First-principles data

Q: What does r²SCAN+rVV10 give for a (0001) thin film of Ag2In3 (about 12 Å thick, with antimony in place of the outermost indium) (remark: doubtful)?
A: The average DOS within approximately ±0.2 eV of the Fermi level is 0.416 states/eV per atom.

Task: estimate the DFT-PBEsol result for a (0001)-oriented hexagonal-diamond Ge surface (film thickness: 10.1 Å, termination: H).
Answer: conduction band minimum below the vacuum level 4.14 eV

Q: What does DFT-PBE give for a (111)-oriented NiSi2 surface (space group No. 225) (9.4 Å slab)?
A: The γ_surf is 1.01 J m-2.

Q: What does DFT-PBEsol give for chalcopyrite MgSiP2?
A: The cell parameter a is 5.735 Å, the c is 10.08 Å, the density is 2.292 g/cc, the avg. NN distance r_NN is 2.322 Å and the minimum nearest-neighbour distance is 2.249 Å.
Experiment gives it a = 5.721 Å and a density of 2.3 g/cm³ (chalcopyrite, 298 K, X-ray).

Q: What does PET-OMat-S (machine-learned potential) give for InGaS3 (space group No. 161)?
A: The mean atomic volume is 20.8 Å³ per atom.

Q: What does LAK give for In2GaSbAs2 (space group No. 156)?
A: The calculated widest band gap in the vicinity of the Fermi level is 0.233 eV and the calculated E_gap (HOMO-LUMO) is 0.233 eV.

Q: What does DFT-PBEsol give for Cu4Cl3Br (space group P3m1)?
A: The cell parameter a is 3.788 Å and the c is 12.57 Å.

Q: What does DFT-PBE give for Al2CS (space group No. 160)?
A: The heat of formation is -0.48 eV per atom.

Q: What does DFT-PBE give for Sn2GeSeTe2 (space group No. 156)?
A: The cell parameter a is 4.330 Å, the c is 10.97 Å, the density is 6.003 g/cc, the avg. NN distance r_NN is 2.941 Å and the minimum nearest-neighbour distance is 2.890 Å.

Task: estimate the DFT-r2SCAN result for a (010)-oriented GeSi2N4 surface (space group No. 11) (5.9 Å slab).
Answer: conduction band minimum below the vacuum level 4.50 eV

Task: estimate the SCAN result for a (11-20)-oriented ordered Hg0.5Zn0.5Se0.5Te0.5 surface (space group No. 156) (8.6 Å slab) (remark: doubtful: it includes the strain energy of another functional's geometry).
Answer: γ_surf 0.20 J m-2

Task: estimate the DFT-PBE result for a (11-20)-oriented θ-TaN surface (space group No. 187) (4.4 Å slab).
Answer: γ_surf 3.15 J m-2